Computed values

Ni5Sn [Cmmm, no. 65] / LDA (remark: doubtful: it includes the strain energy of another functional's geometry) / E_f -0.12 eV/atom
K2Li4LaAcAs4 [C2/m, no. 12], under biaxial strain of +1% in the (001) plane / r2SCAN / ε(0) 18.6
CsRbSrSe2O8 [R3m, no. 160] / r2SCAN / a 5.816 angstrom / c-axis lattice parameter 22.79 angstrom / calculated density 4.416 g/cm³ / mean nearest-neighbour (NN) spacing 1.900 angstrom
SnSi5 [P3m1, no. 156], under biaxial strain of +3% in the (0001) plane / r2SCAN / elastic strain energy 22.82 meV/atom / ⟨σ∥⟩ (tension positive) 5.189 GPa
ordered Mg0.2Zn0.8Te [I-4m2, no. 119] / r2SCAN / volume 29.6 Å3/atom
ordered Ge0.5Si2.5N4 [F-43m, no. 216] / HSE06 / calculated minimum direct energy gap 4.939 eV
ordered Mg0.2Cd0.8O [I-4, no. 82], uniaxial strain ε = -0.75% along [001] / HSE06 / volume 15.3 Å3/atom
MnCoNi4 [Pmm2, no. 25], under 5 GPa / r2SCAN / calculated electronic band gap 0.00 eV
ordered Ta0.5Nb0.5Mn [P4/mmm, no. 123] / r2SCAN / mean density of states in a window of roughly ±0.2 eV centred on EF 0.271 states/eV per atom / mean carrier speed at the Fermi energy 5.210 10⁵ m/s
FePt3B2 [Fmm2, no. 42], at the lattice parameters of FeNi3B2 / PBEsol+DMFT / largest local d moment surviving at long times in the paramagnet 0.562 μB / largest unscreened (instantaneous) d-shell local moment 1.782 μB / quasiparticle mass enhancement 1.528
Ti2CuGe [P4/mmm, no. 123] / r2SCAN (remark: without LO-TO splitting) / highest phonon wavenumber at q = 0 (without LO–TO splitting) 328 cm-1
CdZn5SSe5 [Cm, no. 8], shear strain of +3.6% between the [001] and [010] directions / LDA / elastic strain energy 2.243 meV/atom / τ 0.901 GPa
Sc2ZnIn [P4/mmm, no. 123] / r2SCAN+SOC / mean density of states in a window of roughly ±0.2 eV centred on EF 0.671 states/eV per atom / mean carrier speed at the Fermi energy 3.140 10⁵ m/s
AuNiO2 [P63/mmc], on the lattice of AuRhO2 / HSE06 / net magnetic moment μ 0.25 Bohr magnetons per atom
Ti4Cr4C3N [I4mm, no. 107] / PBEsol / polycrystalline P-wave velocity 8.887 km/s / S-wave velocity of the polycrystalline material 5.147 km/s / elastic-constant Debye temperature TD 777.3 K
CdHg5Te6 [P3m1, no. 156], +1.6% uniaxial deformation along [0001], cell otherwise fixed / PBEsol / softest optical mode frequency at q = 0 (negative if unstable) 15.33 cm-1
Ag2CdGeCl6 [R3, no. 146] / r2SCAN+rVV10+SOC / volume 23.8 Å3/atom
Ga3AlN3As [P3m1] / HSE06 / volume 13.6 Å3/atom
Ta5TiC3 [P3m1] / PBEsol / calculated electronic band gap 0.00 eV
AuSi [Immm] / MACE-MPA-0 (machine-learned potential) (remark: without LO-TO splitting) / highest phonon wavenumber at q = 0 (without LO–TO splitting) 390 cm-1
SrLaIr4 [F-43m] / PET-OMat-S (machine-learned potential) (remark: without LO-TO splitting) / highest phonon wavenumber at q = 0 (without LO–TO splitting) 180 cm-1
VCu2 [Immm, no. 71] / HSE06 / softest optical mode frequency at q = 0 (negative if unstable) 116.6 cm-1
W2TaMo3 [P4mm] / r2SCAN / mean density of states in a window of roughly ±0.2 eV centred on EF 0.463 states/eV per atom / Drude plasma energy ħω_p averaged over directions 6.991 eV / Drude ħω_p (ab-plane component) 7.099 eV / Drude plasma frequency for light polarized along c 6.771 eV / direction-averaged ρλ 8.827 10⁻¹⁶ Ω m² / in-plane ρλ product 8.751 10⁻¹⁶ Ω m²
NiCoS2 [R-3m, no. 166] / HSE06 (remark: without LO-TO splitting) / highest phonon wavenumber at q = 0 (without LO–TO splitting) 462 cm-1
VNbC2 [P-6m2, no. 187], at the lattice parameters of TaNbC2 / PBEsol / in-plane ρλ product 11.44 10⁻¹⁶ Ω m² / ρ0 × λ (∥ c) 6.098 10⁻¹⁶ Ω m²
tetrataenite (NiFe), under biaxial strain of +1.5% in the (110) plane / LDA+SOC / net magnetic moment μ 1.58 Bohr magnetons per atom [experiment: unstrained Fe0.5Ni0.5 (alloy, Fm-3m): saturation moment per atom = 1.65 μB (magnetisation)]
Pt4ZnGe2 [P4/mmm, no. 123] / PET-OMat-S (machine-learned potential) / shear modulus (VRH average) 45.45 GPa / E_Hill 124.7 GPa / C11 229.3 GPa / C12 153.3 GPa / C13 121.7 GPa / C33 212.8 GPa
HgBiOTe [C2, no. 5] / TASK / reciprocal of the direction-averaged inverse hole effective mass 0.555 m₀
GaAl2As2Bi [I-4m2] / r2SCAN / E_f -0.31 eV/atom
Ta2NbGa2 [P4/mbm] / MS-PBEl / E_f -0.34 eV/atom
MgPt2In [I4/mmm] / r2SCAN / a 4.183 angstrom / c-axis lattice parameter 7.537 angstrom / calculated density 13.33 g/cm³ / mean nearest-neighbour (NN) spacing 2.815 angstrom / minimum distance from Mg to its nearest neighbors 2.815 angstrom / longest Mg–X distance (X = first-shell neighbor) 2.958 angstrom
Al2B2P3As [P3m1, no. 156], shear strain of +3% between the [0001] and [11-20] directions / HISS / calculated minimum direct energy gap 1.436 eV / elastic strain energy 2.472 meV/atom / τ 1.611 GPa